Calculated properties

Within r²SCAN, Al₅N₃PAs (R3m) is found to have a cell volume per atom of 14.2 Å³ per atom.
Ba2YNbO6 (Fm-3m) was studied in MACE-MPA-0+D3(BJ) (machine-learned potential), where its cell volume per atom equals 15.4 Å³ per atom. Measurements on it find a volume of 14.99 Å³/atom (diffraction).
Ba₄Zr₃O₁₀ (barium zirconium oxide) (I4/mmm) (at 8 GPa) was studied in rigid-ion Morse (force field), where its cell volume per atom equals 15.0 Å³ per atom.
Within SevenNet-0 (machine-learned potential), intermetallic PtZn₇ (Fm-3m) is found to have a cell volume per atom of 14.4 Å³ per atom.
Y3FeIn5 (P-62m) was studied in SevenNet-l3i5 (machine-learned potential) (remark: not the ground state), where its cell volume per atom equals 24.4 Å³ per atom.
Within vdW-DF-C09, Pb₃SiSe (Imma) is found to have a cell volume per atom of 30.4 Å³ per atom.
Y3P2Bi (P-3m1) was studied in PET-OMat-S (machine-learned potential), where its cell volume per atom equals 25.4 Å³ per atom.
Sc₃SiN₂ (P6₃/mmc) (at 6 GPa) was studied in PET-MAD-S 1.6 (machine-learned potential), where its cell volume per atom equals 13.2 Å³ per atom.
intermetallic Pd₂₀AgAu₃ (I4/mmm) was studied in EAM (force field), where its cell volume per atom equals 15.1 Å³ per atom.
intermetallic Ti₃Mo₄ (I4/mmm) was studied in PET-MAD-S 1.6 (machine-learned potential), where its cell volume per atom equals 15.9 Å³ per atom.
Sn₂Ge₄SeTe₅ (C2/m) was studied in SevenNet-0 (machine-learned potential), where its cell volume per atom equals 28.4 Å³ per atom.
intermetallic Ru₃Ni₂Al₅ (P2/m) (-0.75% biaxial strain in the (001) plane) was studied in MACE-MPA-0 (machine-learned potential), where its cell volume per atom equals 12.9 Å³ per atom.
H₃CdSI₃ (P1) was studied in rev-vdW-DF2, where its cell volume per atom equals 28.7 Å³ per atom.
Within PET-OMat-S (machine-learned potential), Cu3AgZn (C2/c) is found to have a cell volume per atom of 13.5 Å³ per atom.
intermetallic Ta₃Ti₂W₃ (Immm) (-0.8% uniaxial strain along [001]) was studied in HSE, where its cell volume per atom equals 16.8 Å³ per atom.
Within r²SCAN, CaNiN (calcium nickel nitride) (P4/mmm) is found to have a cell volume per atom of 14.9 Å³ per atom. In the lab, CaNiN (P42/mmc) shows a volume of 14.98 Å³/atom (diffraction).
ordered YAs₀.₅Sb₀.₅ (P-6m2) was studied in PET-MAD-S 1.6 (machine-learned potential), where its cell volume per atom equals 27.7 Å³ per atom.
Within SevenNet-l3i5 (machine-learned potential), VPd7 (I4/mmm) is found to have a cell volume per atom of 15.2 Å³ per atom.
Cs₂LiCrH₆ (cesium lithium chromium hydride) (P-3m1) (spins alternating (10-10) planes) was studied in SOGGA, where its cell volume per atom equals 16.1 Å³ per atom.
ordered Mg₀.₅Zn₀.₅O (P3m1) was studied in LDA, where its cell volume per atom equals 11.6 Å³ per atom.
SrCaPd2Cd4Si2 (C2) was studied in PET-OMAD-S (machine-learned potential), where its cell volume per atom equals 21.0 Å³ per atom.
intermetallic Ti₃Pd₅ (P4/mmm) was studied in SOGGA, where its cell volume per atom equals 14.9 Å³ per atom.
Within GGA-PBEsol, intermetallic FeCo₂Ni (I-4m2) is found to have a cell volume per atom of 10.6 Å³ per atom.
Within r²SCAN, Zn8SeTe7 (R3m) is found to have a cell volume per atom of 27.8 Å³ per atom.
intermetallic Pt₂Al₃ (P-3m1) (+2% uniaxial strain along [11-20]) was studied in GGA-PBEsol, where its cell volume per atom equals 16.0 Å³ per atom.
Within MACE-MPA-0 (machine-learned potential), Ca₃SiO (Pm-3m) is found to have a cell volume per atom of 21.7 Å³ per atom. When Ca3SiO (Pnma) is measured, the volume is 20.98 Å³/atom (diffraction).
MgHg2Zn2Te5 (R3m) (R3m order with 36% unlike pairs) was studied in PET-OMat-S (machine-learned potential), where its cell volume per atom equals 33.4 Å³ per atom.
KAsO₃ (Immm) was studied in r²SCAN, where its cell volume per atom equals 18.0 Å³ per atom. In experiments on KAsO3 (P21/c), the volume is 17.39 Å³/atom (300 K, diffraction).
intermetallic W₂Ir₄CuNi (P4/nmm) (+1.5% biaxial strain in the (001) plane) was studied in r²SCAN, where its cell volume per atom equals 14.1 Å³ per atom.
Within GGA-PBEsol, CoMo₂Si₂ (cobalt molybdenum silicide) (C2/m) is found to have a cell volume per atom of 13.0 Å³ per atom.
C₁₀H₁₆N₂O₂ (P-1) (at 1 GPa) was studied in vdW-DF-cx, where its cell volume per atom equals 7.4 Å³ per atom. In the lab, C10H16N2O2 (P-1) at ambient pressure shows a volume of 8.25 Å³/atom (150 K, diffraction).
ordered Hf₀.₂₅Zr₀.₂₅Ti₀.₅N (R3m) was studied in GGA-PBEsol, where its cell volume per atom equals 10.5 Å³ per atom.